Ga2Al2BP5 [R3m], uniaxial strain ε = -4.5% along [11-20] | GGA-PBE | lattice constant a: 3.765 Å | lattice constant c: 46.85 Å | density: 3.210 g/cm³ | mean distance to the nearest neighbour: 2.231 Å | shortest distance from P to its first shell of neighbours: 1.975 Å | longest distance from P to its first shell of neighbours: 2.373 Å
Ba4P2FCl [C2/m], +1% (010) biaxial strain | GGA-PBEsol | lattice constant a: 14.50 Å | lattice constant b: 4.511 Å | lattice constant c: 7.966 Å | density: 4.315 g/cm³ | mean distance to the nearest neighbour: 3.141 Å | shortest distance from Ba to its first shell of neighbours: 3.122 Å
Ti8Al4CN3 [P-3m1], +1% (0001) biaxial strain | LAK | computed band gap: 0.00 eV
Ag2Hg [P6/mmm] | GGA-PBEsol | computed band gap: 0.00 eV
rammelsbergite (nickel diarsenide) | GGA-PBE | volume: 16.9 Å³/atom [lab value: volume = 16.29 Å³/atom (diffraction)]
BaCaGa4O8 [Imm2], -1% biaxial strain in the (001) plane | GGA-PBEsol | energy relative to the unstrained cell: 1.634 meV/atom | mean in-plane stress, positive in tension: -1.700 GPa
MnS2 (manganese disulfide) [Fd-3m], uniaxial strain ε = -0.75% along [111] | GGA-PBEsol | lattice constant a: 9.346 Å | density: 3.875 g/cm³ | mean distance to the nearest neighbour: 2.302 Å | shortest distance from Mn to its first shell of neighbours: 2.301 Å | longest distance from Mn to its first shell of neighbours: 2.305 Å | mean transverse strain: 0.143 % [lab value: unstrained MnS2 (hauerite (pyrite type), Pa-3): density = 3.463 g/cm³ (natural mineral, specific gravity)]
PbGeI4 [C2/m] | GGA-PBE | lowest optical phonon at the zone centre (negative if imaginary): -82.86 cm⁻¹
W3SnSe6Te2 [P-6m2] | GGA-PBEsol (remark: doubtful: it includes the strain energy of another functional's geometry) | formation energy: -0.27 eV/atom
SrAg4PSb [R3m], -1% (0001) biaxial strain | GGA-PBEsol | volume: 20.6 Å³/atom
Mn3FeSi4 [R3] | GGA-PBEsol | density of states within about 0.2 eV of the Fermi level: 0.762 states/eV per atom | spin polarisation near the Fermi level: -39.62 % | largest spin moment on one atom: 0.801 μB
ordered Sn0.5Si0.5O2 [P21] | GGA-PBEsol | shortest distance from Si to its first shell of neighbours: 1.614 Å | longest distance from Si to its first shell of neighbours: 1.642 Å